crystal	space group	system	functional	result	measured
NbBrCl3	C2/m	-	an independent-particle absorption spectrum (r2SCAN+rVV10, shifted to HSE06's gap)	birefringence value (Δn) at λ = 589 nm 0.502; real part of the complex refractive index at 589 nm 2.48; computed absorption onset relative to the band gap 0.59 eV	-
ScRh4Ge2	P4_2/mnm	-	r²SCAN	computed energy band gap 0.00 eV	-
BiSI	C2/m	-	rev-vdW-DF2	enthalpy of formation -0.43 eV per atom	BiSI (Pnma): formation enthalpy = -116.3 kJ/mol (powder, 298 K, decomposition pressure measurements)
SrCdSbP	P4/nmm	-	r2SCAN+rVV10	computed energy band gap 0.00 eV	-
MoI2F6	Fmmm	-	optB86b-vdW	enthalpy of formation -1.96 eV per atom	-
Sn2(BF4)IF2	P1	-	r2SCAN+rVV10	atomic volume 18.9 Å³ per atom	-
BaSeO4	I4_1/a	-	r²SCAN	calculated density 4.88 g/cm³; decomposition energy ΔEd (compound minus competing phases) 23 meV per atom; cohesion energy 4.51 eV per atom	-
Ca3Ti2O7	Cmc2_1	-	r²SCAN	electronic part of the relative permittivity at the r²SCAN level 4.88	-
Ca2TaWN4	P-6m2	-	GGA-PBEsol	logarithmic average phonon frequency ω_log 27.7 meV; London penetration depth λL in the clean limit 93 nm; ξ_clean 36 nm; Fermi-surface variation of the superconducting energy gap Δ 96 %; product λ⟨ω²⟩ of EPC constant and mean square phonon frequency 1033 meV²	-
CsRb2K2F5	Immm	-	r2SCAN+rVV10	enthalpy of formation -2.91 eV per atom	-
La2In2Te	P6_3/mmc	-	PBEsol with the coupling to phonons	linear specific heat coefficient 2.56 mJ/(mol K²)	-
RaNiO3	P6_3/mmc	-	r2SCAN+U	atomic volume 14.0 Å³ per atom	-
Hf2TaGe2	P4/mbm	element: Ge	a learned potential, harmonic, on a structure that the potential relaxed and DFT didn't	lowest zone-center optical phonon frequency (MLIP, imaginary shown as negative) 90 cm^-1; highest zone-centre mode wavenumber from an ML force field neglecting LO/TO splitting 273 cm^-1; lowest phonon frequency at cell-doubling wavevectors from a machine-learning potential (negative if imaginary) 65 cm^-1; MLIP minimum phonon frequency ω_min (negative if imaginary, otherwise 0) 0 cm^-1; upper limit of the phonon spectrum predicted by an ML potential 278 cm^-1; ⟨ωph⟩ (ML potential) 162 cm^-1	-
Mg2Ni3Si	R-3m	-	GGA-PBEsol	electrical resistivity of a square nanowire 8 nm wide at room temperature 17.1 uOhm cm	-
CsRbAu	Pnma	-	r²SCAN	width of the transparency window above the lowest plasmon 0.00 eV; energy width of the hyperbolic regime 0.00 eV; C* 48; CIELAB L* 54; redness (a*) 34; b* color value (+ yellow, − blue) 34	-
Nb2MoGe	Ama2	-	r2SCAN with the coupling to phonons	γ (r2SCAN) 4.98 mJ/(mol K²)	-
BaAl2Ge2O8	P-31c	-	r²SCAN	enthalpy of formation -2.67 eV per atom	-
Na2LiBN2	I4/mmm	-	HSE	enthalpy of formation -0.52 eV per atom	-
KW2O6	Fm-3m	-	GGA-PBEsol	enthalpy of formation -2.25 eV per atom	-
Zn3WO6	R3	-	HSE	static εr 27.2	-
SrSnN2	R-3m	-	r2SCAN+rVV10	computed direct gap Eg^dir 1.56 eV	-
Ti3NbCN3	R3m	-	r²SCAN	atomic volume 10.0 Å³ per atom	-
Pb2Bi	I4/mmm	-	r²SCAN	enthalpy of formation 0.07 eV per atom	-
ThOTe	P4/nmm	-	r2SCAN+rVV10	atomic volume 21.7 Å³ per atom	volume = 21.47 Å³/atom (diffraction)